| compound | symmetry | case | method | remark | result | measured |
|---|---|---|---|---|---|---|
| VReS₄ | P-6m2, no. 187 | under biaxial strain of +1.5% in the (0001) plane | DFT-LDA | - | near-Fermi-level density of states (DOS, window half-width ≈ 0.2 eV) 0.881 states/eV per atom | - |
| trigonal lead cadmium telluride Pb<sub>2</sub>CdTe<sub>3</sub> | P-3m1 | - | DFT (PBE) | - | elastic stiffness c33 58.93 GPa; elastic stiffness c44 18.22 GPa; Poisson's ratio (Hill) 0.327; longitudinal acoustic velocity (polycrystalline average) 2.868 km/s; v<sub>t</sub> (polycrystal) 1.453 km/s; elastic Debye temperature θ<sub>D</sub> 151.1 K | - |
| monoclinic ordered Sn<sub>0.5</sub>GeSi<sub>1.5</sub>N<sub>4</sub> | C2 | - | SevenNet-0 (machine-learned potential) | - | bulk elastic modulus 204 GPa | - |
| hexagonal niobium iron germanide NbFe<sub>6</sub>Ge<sub>6</sub> | P6/mmm | - | DFT (PBE) | - | near-Fermi-level density of states (DOS, window half-width ≈ 0.4 eV) 0.858 states/eV per atom; spin polarisation in the vicinity of the Fermi level -22.77 %; maximum spin magnetic moment on a single atom 1.970 Bohr magnetons | ordered moment 2.05 μB (for Fe, 2 K, powder neutron diffraction) |
| InGa2N3 | I-4m2 | - | DFT (PBEsol) | - | average electron effective mass 0.08 m₀ | - |
| 1T-PtSe<sub>2</sub> | P-3m1 | -2% [1-100] uniaxial strain | PBE+D3(BJ) | - | calculated band gap E<sub>g</sub> 0.00 eV | PtSe2 (1T, P-3m1): band gap 0.62 eV (film, bilayer, scanning tunneling spectroscopy) |
| rhombohedral CoPd intermetallic | R-3m | +1.5% [0001] uniaxial strain | DFT (PBEsol) | - | near-Fermi-level density of states (DOS, window half-width ≈ 0.2 eV) 1.166 states/eV per atom; mean Fermi velocity ⟨v<sub>F</sub>⟩ 3.412 10⁵ m/s; spin polarisation in the vicinity of the Fermi level -73.77 %; maximum spin magnetic moment on a single atom 1.972 Bohr magnetons | unstrained CoPd (phase not stated): ordered moment 2 μB (for Co, neutron diffraction) |
| tetragonal strontium iridium oxide Sr<sub>2</sub>IrO<sub>4</sub> | I4/mmm | - | MS2 | doubtful: it includes the strain energy of another functional's geometry | heat of formation -2.06 eV/atom | - |
| monoclinic ordered Ge<sub>0.5</sub>Si<sub>2.5</sub>N<sub>4</sub> | Pm | strained +6.75% in shear between [010] and [001] | DFT-LDA | - | calculated direct band gap 4.202 eV | - |
| alpha-LiAlO2 | R-3m | +0.8% uniaxial strain along [1-100] | DFT-LDA | - | calculated direct band gap 6.107 eV | - |
| wurtzite Si<sub>0.5</sub>Ge<sub>0.5</sub> | P6<sub>3</sub>mc | - | MACE-MPA-0 (machine-learned potential) | - | V/N 21.9 A^3/atom | - |
| cubic ordered Nb<sub>3</sub>In<sub>0.5</sub>Ga<sub>0.5</sub> | Pm-3 | - | MACE-MPA-0 (machine-learned potential) | - | Hill-averaged shear modulus G<sub>H</sub> 58.67 GPa; VRH-averaged elastic modulus E 150.6 GPa; elastic stiffness c11 204.5 GPa; elastic stiffness c12 71.51 GPa; elastic stiffness c44 53.98 GPa | - |
| trigonal copper tin aluminum sulfide CuSnAl<sub>2</sub>S<sub>5</sub> | P3m1 | at 8 GPa | rev-vdW-DF2 | - | V/N 16.6 A^3/atom | - |
| trigonal S | P3<sub>2</sub>21 | +1.5% (0001) biaxial strain | r2SCAN+D4 | - | directional harmonic mean hole mass ⟨1/m<sub>h</sub>*⟩⁻¹ 1.525 m₀; strain energy 0.574 meV per atom; average in-plane stress (tensile positive) 0.328 GPa | - |
| trigonal lithium indium sulfide LiInS<sub>2</sub> | P3m1 | - | DFT (PBEsol) | - | elastic Debye temperature θ<sub>D</sub> 241.7 K | - |
| spinel Co<sub>3</sub>O<sub>4</sub> | - | - | SCAN | - | magnetic moment per atom 0.75 μB/atom | - |